{"formula": "zinc-blende ZnSe", "xc": "vdW-DF2", "bulk elastic modulus [GPa]": 46, "experiment": "bulk modulus = 64 GPa"}
{"formula": "monoclinic Y₂Mo₄O₁₅ (yttrium molybdenum oxide)", "sg": "No. 14", "case": "r²SCAN-relaxed geometry", "xc": "LC-ωPBE", "computed E_gap [eV]": 10.31, "experiment": "optical gap = 3.5 eV (roughly, from a Tauc plot for an indirect gap, at an unstated temperature, by diffuse reflectance, on a powder)"}
{"formula": "chalcostibite CuSbS₂", "xc": "BLYP", "optical dielectric constant": 12.4}
{"formula": "inverse spinel CuFe₂O₄", "sg": "No. 74", "xc": "HSEsol", "computed minimum vertical gap between the valence and conduction bands [eV]": 2.52}
{"formula": "hexagonal TiB₂", "xc": "r2SCAN+D3", "isotropic modulus of rigidity [GPa]": 276, "polycrystalline Young's modulus E [GPa]": 617, "isotropic Poisson ratio ν": 0.117, "elastic stiffness coefficient c11 [GPa]": 696, "elastic stiffness coefficient c12 [GPa]": 66.6, "elastic stiffness coefficient c13 [GPa]": 109, "experiment": "shear modulus = 263 GPa, Young's modulus = 560 GPa (hexagonal), Poisson's ratio = 0.11 (AlB2 type), C11 = 690 GPa (single crystal), C12 = 56.5 GPa (single crystal, 300 K, rectangular parallelepiped resonance), C13 = 99 GPa (hexagonal)"}
{"formula": "rock-salt TiC", "sg": "Fm-3m", "xc": "optB88-vdW", "isotropic modulus of rigidity [GPa]": 182, "polycrystalline Young's modulus E [GPa]": 441, "isotropic Poisson ratio ν": 0.211, "elastic stiffness coefficient c11 [GPa]": 521, "elastic stiffness coefficient c12 [GPa]": 120, "elastic stiffness coefficient c13 [GPa]": 120, "experiment": "shear modulus = 182 GPa (isotropic average of measured elastic constants), Young's modulus = 450 GPa (fcc), Poisson's ratio = 0.187, C11 = 500 GPa (NaCl structure), C12 = 113 GPa (NaCl structure)"}
{"formula": "rhombohedral K₂Mg(CO₃)₂", "sg": "No. 166", "xc": "MS2", "volume [Å3/atom]": 12.0}
{"formula": "triclinic La₄Cu₆MnS₁₀ (lanthanum copper manganese sulfide)", "sg": "No. 2", "xc": "r2SCAN0", "volume [Å3/atom]": 19.5, "experiment": "volume = 19.36 Å³/atom (diffraction)"}
{"formula": "gamma-Si₃N₄", "case": "r²SCAN-relaxed geometry", "xc": "r2SCAN0", "computed minimum vertical gap between the valence and conduction bands [eV]": 5.92, "experiment": "band gap = 5.05 eV"}
{"formula": "monoclinic In₆S₇ (indium sulfide)", "sg": "No. 11", "xc": "LAK", "ΔEf [eV per atom]": -0.79}
{"formula": "cristobalite-like BPO₄", "xc": "DFT-LDA", "total (electronic + ionic) dielectric constant": 4.8}
{"formula": "orthorhombic Ca₂CuO₃ (calcium copper oxide)", "sg": "No. 71", "xc": "HSEsol", "volume [Å3/atom]": 12.1, "experiment": "volume = 12.56 Å³/atom (diffraction)"}
{"formula": "CsCl-type CsI", "sg": "No. 221", "xc": "MACE-MPA-0 (a learned potential that was trained on PBE), at its own relaxed structure and not DFT's", "ΔEf [eV per atom]": -1.52, "experiment": "formation enthalpy = -337 kJ/mol (298 K)"}
{"formula": "β-Ga2Se3", "sg": "Cc", "case": "on the r2SCAN structure", "xc": "DD-r2SCANH with spin-orbit coupling", "computed E_gap [eV]": 2.37, "experiment": "band gap = 1.98 eV (β, 300 K, electrical)"}
{"formula": "antifluorite Na2Se", "sg": "Fm-3m", "case": "on the r2SCAN+rVV10 structure", "xc": "HISS", "computed E_gap [eV]": 3.45}
{"formula": "AlB2-type MgB2", "sg": "P6/mmm", "xc": "PET-MAD, harmonic, on a structure that the potential relaxed and DFT didn't", "remark": "without LO-TO splitting", "highest-frequency Γ mode without LO–TO splitting [cm-1]": 605}
{"formula": "CaTe2O5", "sg": "P21/c", "xc": "r2SCAN0", "remark": "of the electrons alone, at long wavelengths", "index of refraction": 1.80, "optical birefringence": 0.142}
{"formula": "orthorhombic SrBi₂Nb₂O₉ (strontium bismuth niobium oxide)", "sg": "No. 36", "xc": "optB86b-vdW", "volume [Å3/atom]": 13.8, "experiment": "volume = 13.53 Å³/atom (diffraction)"}
{"formula": "orthorhombic TmFeO₃ (thulium iron oxide)", "sg": "No. 62", "xc": "r2SCANh", "volume [Å3/atom]": 10.8, "experiment": "volume = 11.10 Å³/atom (diffraction)"}
{"formula": "alpha-quartz-type GaAsO₄", "sg": "No. 152", "xc": "RPBE", "elastic stiffness coefficient c33 [GPa]": 79.3, "elastic stiffness coefficient c44 [GPa]": 30.6, "elastic stiffness coefficient c66 [GPa]": 18.7, "experiment": "C33 = 103.5 GPa (single crystal, Brillouin spectroscopy), C44 = 30.7 GPa (single crystal, Brillouin spectroscopy), C66 = 19.1 GPa (by Brillouin spectroscopy, on a single crystal)"}
{"formula": "Fe2P-type Pd₂Si", "xc": "revPBE", "longitudinal sound speed [km/s]": 5.03, "transverse sound speed cT [km/s]": 2.27, "Debye temp. [K]": 303, "experiment": "Debye temperature = 337 K (calorimetric, low-temperature specific heat)"}
{"formula": "cubic Ru₂TiSi (ruthenium titanium silicide)", "sg": "No. 225", "xc": "PET-OMat (a learned potential that was trained on PBE), at its own relaxed structure and not DFT's", "volume [Å3/atom]": 13.5}
{"formula": "La₂Zr₂O₇ pyrochlore", "xc": "r2SCAN+rVV10", "ΔEf [eV per atom]": -3.85, "experiment": "formation enthalpy = -3.865 eV/atom (powder, 298 K, high-temperature oxide melt drop solution calorimetry)"}
{"formula": "rhombohedral K₂Ca(CO₃)₂", "sg": "No. 166", "xc": "r2SCAN+rVV10", "lattice constant a [Å]": 5.367, "cell length c [Å]": 17.703, "experiment": "a = 5.382, c = 18.156 Å (bütschliite)"}
{"formula": "HoN", "sg": "Fm-3m", "xc": "SCAN", "volume [Å3/atom]": 14.2, "experiment": "volume = 14.44 Å³/atom (diffraction)"}
{"formula": "triclinic Fe₂B₂O₅", "sg": "No. 2", "xc": "LAK", "volume [Å3/atom]": 10.3}
{"formula": "vacancy-ordered double perovskite Rb2SnBr6", "sg": "Fm-3m", "xc": "r2SCANh", "lattice constant a [Å]": 10.748, "experiment": "a = 10.577 Å (single crystal, 101 K, single-crystal X-ray diffraction)"}
{"formula": "B2 HfRu", "sg": "Pm-3m", "xc": "rev-vdW-DF2", "total magnetic moment per atom [μB per atom]": 0.00}
{"formula": "beta-K2SO4-type Tl₂SeO₄", "xc": "B3LYP", "remark": "it relaxed far from the starting structure", "computed minimum vertical gap between the valence and conduction bands [eV]": 5.19}
{"formula": "rhombohedral InF₃ (indium fluoride)", "sg": "No. 167", "xc": "BLYP", "lattice constant a [Å]": 5.731, "cell length c [Å]": 14.631, "experiment": "a = 5.41, c = 14.377 Å (diffraction)"}
{"formula": "rhombohedral Be₂SiO₄", "sg": "No. 148", "xc": "revPBE+D3", "total (electronic + ionic) dielectric constant": 6.1, "experiment": "static permittivity = 6.22"}
{"formula": "CeNi2Al3", "sg": "P6/mmm", "xc": "RPBE", "total magnetic moment per atom [μB per atom]": 0.00}